Computed values

monoclinic HgMgRb2Br6 in #12 by hybrid DFT (HSE06) -> computed band gap 2.96 eV
triclinic Al2BaGeSe6 in #1 by HSEsol -> computed band gap 2.93 eV
orthorhombic RhNi2B in #63 by DFT (r2SCAN) -> computed band gap 0.00 eV
orthorhombic SnHf2O6 in #65 by DFT (r2SCAN) -> computed band gap 3.14 eV
orthorhombic Lu2BaO4 in #63 by hybrid DFT (HSE06) -> computed band gap 4.42 eV
Sr2(SeO3)(SeO4) in P-1 by r²SCANh -> computed band gap 5.33 eV
BaCoMnOS2 in P21/m by hybrid DFT (HSE06) -> computed band gap 3.26 eV
monoclinic Hf4Y2O5N4 in #12 by hybrid DFT (HSE06) -> computed band gap 3.62 eV
hexagonal Rb4SrO6 in #174 by DD-r²SCANH with spin-orbit coupling -> computed band gap 5.97 eV
tetragonal ZnNa2SiS4 in #82 by hybrid DFT (HSE06) -> computed band gap 4.36 eV
tetragonal LuSbTe in #129 by DFT (r2SCAN) -> computed band gap 0.00 eV
tetragonal Rh5FeMg2B2 in #127 by DFT (r2SCAN) -> computed band gap 0.00 eV
orthorhombic CoO2H in #62 by r²SCAN+rVV10 -> computed band gap 1.63 eV
NaSbSe2 in C2/c by G0W0 with spin-orbit coupling -> computed band gap 1.43 eV; vs experiment: NaSbSe2 (Fm-3m): band gap = 1.3 eV (298 K, approximate)
tetragonal ordered Cs0.5Rb0.5Cl in #123 by DD-r²SCANH with spin-orbit coupling -> computed band gap 8.60 eV
tetragonal Pd3Li13 in #123 by DFT (r2SCAN) -> computed band gap 0.00 eV
orthorhombic HoO2H in #31 by hybrid DFT (HSE06) (remark: 4f levels left out) -> computed band gap 5.82 eV
orthorhombic Sr2PN3 in #64 by hybrid DFT (HSE06) -> computed band gap 3.38 eV
monoclinic Au2RbCsI6 in #8 by HSEsol -> computed band gap 1.13 eV
trigonal MgYKCl6 in #149 by DFT (r2SCAN) -> computed band gap 5.76 eV
triclinic FeAgF5 in #2 by hybrid DFT (HSE06) -> computed band gap 2.30 eV
chalcopyrite ZnGeP2 by DD-RSH-CAM with spin-orbit coupling -> computed band gap 1.88 eV; vs experiment: band gap = 2.2 eV (chalcopyrite, 0 K, direct)
K2NiF4-type MgRb2F4 in #139 by hybrid DFT (HSE06) -> computed band gap 8.60 eV
monoclinic Ta3K2Se9 in #8 by DFT (r2SCAN) -> computed band gap 0.00 eV
rhombohedral PtRaI6 in #148 by r²SCAN+rVV10 -> computed band gap 0.98 eV
orthorhombic GaCuCs2Cl6 in #44 by r²SCAN+rVV10 -> computed band gap 1.03 eV
cubic MgKP in #215 by HSEsol -> computed band gap 1.88 eV
Zn2GaAsTe2 in Pmn21 by hybrid DFT (HSE06) -> computed band gap 1.58 eV
hexagonal ScAs in #194 by DFT (PBE) -> computed band gap 0.00 eV; vs experiment: ScAs (Fm-3m): band gap = 0 eV (metallic, no gap)
monoclinic Hg4O2BrF in #5 by r²SCAN+D4 -> computed band gap 1.16 eV
orthorhombic Ag2KSI in #42 by r²SCAN+rVV10 -> computed band gap 1.07 eV
rhombohedral Mn2O3 in #148 by hybrid DFT (HSE06) -> computed band gap 2.20 eV; vs experiment: Mn2O3 (ζ, perovskite, P-1): band gap = 0.45 eV (direct)